First-principles data

Within DFT (PBEsol), Hf2PdC (space group Cmcm) is found to have a volume per atom of 15.1 Å^3/atom. TiTaRu2IrGeSi (space group Cc) was studied in DFT (r2SCAN), where its volume per atom equals 15.3 Å^3/atom. Within DFT (r2SCAN), ZrTi4N6 (space group Cmcm) is found to have a volume per atom of 10.1 Å^3/atom. Ca3CuGa2P3S (space group R3m) was studied in DFT (r2SCAN), where its volume per atom equals 20.7 Å^3/atom. Within DFT (r2SCAN), Sr5Sn3 (space group I4/mcm) is found to have a volume per atom of 38.1 Å^3/atom. Experimentally, it has a volume of 36.60 Å³/atom (diffraction). Within DFT (r2SCAN), Ti12Co14Al33 (space group P4/mmm) is found to have a volume per atom of 13.7 Å^3/atom. Within DFT (r2SCAN), RhSiP (space group Pmn21) is found to have a volume per atom of 15.0 Å^3/atom. Cu4GeO4 (space group I-4m2) was studied in hybrid DFT (HSE06), where its volume per atom equals 17.0 Å^3/atom. hexagonal Cu3As (space group P63cm) was studied in r2SCAN+rVV10, where its volume per atom equals 13.2 Å^3/atom. In the lab, Cu3As (P-3c1) shows a volume of 13.48 Å³/atom (diffraction). La12OsMo11N36 (space group P1) was studied in HSEsol, where its volume per atom equals 15.8 Å^3/atom. Fe3Al3Si2 (space group Pnna) was studied in DFT (r2SCAN), where its volume per atom equals 12.5 Å^3/atom. Within DFT (r2SCAN), AcCo2Si2 (space group Pnma) is found to have a volume per atom of 17.6 Å^3/atom. Hf11N12 (space group R-3m) was studied in DFT (r2SCAN), where its volume per atom equals 11.8 Å^3/atom. V2O5 (space group P4/nmm) was studied in hybrid DFT (HSE06), where its volume per atom equals 14.0 Å^3/atom. When V2O5 (Pmmn) is measured, the volume is 12.91 Å³/atom (diffraction). Mn2Ir3PdAu (space group Cmmm) was studied in DFT (r2SCAN), where its volume per atom equals 14.7 Å^3/atom. Fe6Ga2Al (space group C2/m) was studied in DFT (r2SCAN), where its volume per atom equals 12.5 Å^3/atom. Ca4NiO6 (space group R-3c) was studied in DFT (r2SCAN), where its volume per atom equals 12.0 Å^3/atom. Sr3Pt2Sb2I (space group R-3m) was studied in r2SCAN+rVV10, where its volume per atom equals 29.9 Å^3/atom. Ba10CuB5N12 (space group Imma) was studied in r2SCAN+rVV10, where its volume per atom equals 19.7 Å^3/atom. MgZn2Cl6 (space group Pmmn) was studied in r2SCAN+rVV10, where its volume per atom equals 24.3 Å^3/atom. Within r2SCAN+rVV10, Ba5Bi2O2 (space group Pnma) is found to have a volume per atom of 35.4 Å^3/atom. VW2ReO12 (space group P-1) was studied in DFT (r2SCAN), where its volume per atom equals 12.8 Å^3/atom. Within r2SCAN+rVV10, HgCd3Te4 (space group Amm2) is found to have a volume per atom of 36.5 Å^3/atom. Within r2SCAN+rVV10, CuNbF8 (space group Cmmm) is found to have a volume per atom of 12.1 Å^3/atom. Within DFT (PBEsol), ThNb2C3 (space group Immm) is found to have a volume per atom of 13.7 Å^3/atom. Within hybrid DFT (HSE06), Ni11Fe2O14 (space group P-1) is found to have a volume per atom of 9.4 Å^3/atom. Ge2O3 (space group R-3) was studied in hybrid DFT (HSE06), where its volume per atom equals 14.9 Å^3/atom. Within PBE0, Cs2RbPb4CuF12 (space group C2/m) is found to have a volume per atom of 20.7 Å^3/atom. 2H-BaMnO3 (space group P63/mmc) was studied in DFT (r2SCAN), where its volume per atom equals 13.6 Å^3/atom. When it is measured, the volume is 13.54 Å³/atom (diffraction). ErCuO2 (space group I41/amd) was studied in hybrid DFT (HSE06), where its volume per atom equals 12.9 Å^3/atom. MgV2O6 (space group P-3) was studied in r2SCANh, where its volume per atom equals 10.2 Å^3/atom. When MgV2O6 (C2/m) is measured, the volume is 11.28 Å³/atom (diffraction). Within DFT (r2SCAN), Ca9Re10O40 (space group I-4) is found to have a volume per atom of 13.3 Å^3/atom.